Calculated properties

According to r2SCAN+rVV10, Mo2YCsO8 [P2/c] has a bulk modulus of 45 GPa.

At the r²SCAN level, AlRu34O2 [P-3m1] shows a bulk modulus of 331 GPa.

According to r²SCAN, Ca2ScS4 [Cmmm] has a bulk modulus of 42 GPa.

According to r²SCAN, AgZr2B3 [P-3m1] has a bulk modulus of 167 GPa.

At the r²SCAN level, AlGa3Mo8Ta4B16 [Pmmm] shows a bulk modulus of 271 GPa.

According to r2SCAN+U, MoCuO4 [C2/c] has a bulk modulus of 9 GPa. In the lab, MoCuO4 (γ, P-1) shows a bulk modulus of 62 GPa (second-order Birch-Murnaghan fit, B' fixed at 4, high-pressure powder XRD).

According to r²SCAN, HfZr3Re6Zn2 [P3m1] has a bulk modulus of 215 GPa.

According to r2SCAN+U, V4O8PF [P4/n] has a bulk modulus of 121 GPa.

At the r2SCAN+rVV10 level, NaLiC2O4·8H2O [P-1] shows a bulk modulus of 21 GPa.

According to r2SCAN+U, ZnV3O6 [Pc] has a bulk modulus of 187 GPa.

At the r²SCAN level, Cu2Y [Imma] shows a bulk modulus of 87 GPa.

At the r²SCAN level, CoMn3Hf2 [P6_3/mmc] shows a bulk modulus of 126 GPa.

According to r²SCAN, Ru2MnAl [Fm-3m] has a bulk modulus of 221 GPa.

According to r2SCAN+rVV10, Sc2(SeO3)3 [P63/m] has a bulk modulus of 26 GPa.

At the r²SCAN level, ZrHfMg2O6 [R3] shows a bulk modulus of 158 GPa.

According to r2SCAN+rVV10, SnHgNa2 [Cmcm] has a bulk modulus of 21 GPa.

According to r²SCAN, Pd4MnH [Cmmm] has a bulk modulus of 164 GPa.

At the r2SCAN+U+rVV10 level, CuCoGeO4 [Imma] shows a bulk modulus of 184 GPa.

At the r2SCAN+rVV10 level, Mg10MnBi6Te2 [Pm] shows a bulk modulus of 33 GPa.

At the r²SCAN level, CoFe3Hf2 [R-3m] shows a bulk modulus of 162 GPa.

According to r2SCAN+U, NiSO4 [Pnma] has a bulk modulus of 92 GPa.

According to r²SCAN, Ir3ScB [Pm-3m] has a bulk modulus of 257 GPa.

At the r²SCAN level, CsK4BaMg8Ga8(NO)F48·2H2O [P1] shows a bulk modulus of 52 GPa.

At the r2SCAN+U level, KLaFe12O20 [F23] shows a bulk modulus of 76 GPa.

According to r²SCAN, ZnNi4Co4 [I4/mmm] has a bulk modulus of 199 GPa.

According to r²SCAN, Zr5Ge3 [P63/mcm] has a bulk modulus of 129 GPa.

At the r2SCAN+rVV10 level, ReHgCl6 [P-31c] shows a bulk modulus of 18 GPa.

At the r²SCAN level, Sr5Mo3O12 [P21/c] shows a bulk modulus of 143 GPa.

At the r2SCAN+U level, FePO4 [I-4] shows a bulk modulus of 16 GPa. Experiment gives FePO4 (P3121) a bulk modulus of 24.2 GPa (high-pressure neutron powder diffraction).

According to r²SCAN, AlAu3O4 [Cmmm] has a bulk modulus of 165 GPa.

At the r2SCAN+rVV10 level, Ba4Sb2S [I-42d] shows a bulk modulus of 30 GPa.

According to r²SCAN, B3O3N [Pmc2_1] has a bulk modulus of 252 GPa.